{"formula": "copper antimony diselenide", "sg": "R3m", "xc": "PBEsol", "formation enthalpy [eV per atom]": 0.01, "experiment": "CuSbSe2 (Pnma): formation enthalpy -98.49 kJ/mol (powder, 298 K, EMF)"}
{"formula": "ZrTa2NbN4", "sg": "Cmmm", "xc": "PBE", "average volume per atom [Å^3/atom]": 11.1}
{"formula": "ScInN2", "sg": "R-3m", "xc": "PET-OMat-S+D3(BJ) (machine-learned potential)", "energy difference ΔE with respect to the P-3m1 ordered configuration [meV per atom]": 19.15}
{"formula": "K3Mo2O7Br", "sg": "P63/mmc", "xc": "PBEsol", "mh* (harmonic average over directions) [mₑ]": 6.997}
{"formula": "W2Mo2S7Se", "case": "2D sheet, biaxially strained in plane by +1%", "xc": "HSE06", "theoretical minimum direct band gap [eV]": 2.087}
{"formula": "CrNbCN", "sg": "R3m", "case": "on the lattice of TiNbCN", "xc": "PBEsol", "remark": "doubtful", "average DOS within approximately ±0.2 eV of the Fermi level [states/eV per atom]": 0.225, "spin polarization near the Fermi level [%]": -74.29}
{"formula": "zinc germanium nitride", "sg": "R3m", "xc": "LDA", "lowest zone-center optical phonon frequency (negative if imaginary) [1/cm]": 120.7}
{"formula": "FeCoPd", "sg": "P3m1", "xc": "EAM (force field)", "average volume per atom [Å^3/atom]": 12.7}